We ran LDA on tetrataenite (FeNi) ((001)-plane biaxial strain: +2.4%, cell clamped out of plane) and found that its near-Fermi-level density of states (DOS, window half-width ≈ 0.2 eV) is 0.730 states/eV per atom, its ⟨v_F⟩ is 4.044 10⁵ m/s, its spin polarisation of the electronic states near the Fermi level is -40.14 % and its largest local magnetic moment (spin contribution) is 2.534 μ_B. Experimentally, unstrained Fe0.5Ni0.5 (alloy, Fm-3m) has an ordered moment of 2.54 μB (single crystal, for Fe, 300 K, disordered, neutron scattering).
We ran PBEsol on CdMg2Cu3Sb4 (P-42m, #111) (at 6 GPa) and found that its relative volume variation is -8.149 %.
We ran SevenNet-l3i5 (machine-learned potential) on FeRuBi2O6 (R3, #146) (uniaxially strained by -3% along [0001]) and found that its ΔE vs. the undeformed cell is 2.314 meV/atom and its uniaxial stress σ (positive in tension) is -1.931 GPa.
We ran PBE on BiSbS3 (Cc, #9) and found that its ρ is 4.833 g/cm^3, its avg. NN distance r_NN is 2.543 Å, its unit-cell parameter a is 10.43 Å, its b lattice parameter is 8.298 Å, its cell length c is 6.982 Å and its ∠(a, c) of the conventional cell is 103.9 °.
When B2 ScRu (Pm-3m) (-1.5% biaxial strain in the (001) plane) is calculated with CHGNet 0.3.0 (machine-learned potential), the min. optical phonon freq. at Γ (imag. as negative) is 109.1 cm-1.
We ran GFN1-xTB (tight binding) on Si3C2Ge (P3m1, #156) and found that its atomic volume is 15.3 Å^3/atom.
We ran LAK on Nb2SrBaO6 (P4/mmm, #123) (remark: doubtful) and found that its near-Fermi-level density of states (DOS, window half-width ≈ 0.2 eV) is 0.258 states/eV per atom.
We ran WC on rock-salt LaN (Fm-3m, #225) and found that its atomic volume is 18.2 Å^3/atom. In experiments on it, the volume is 18.30 Å³/atom (diffraction).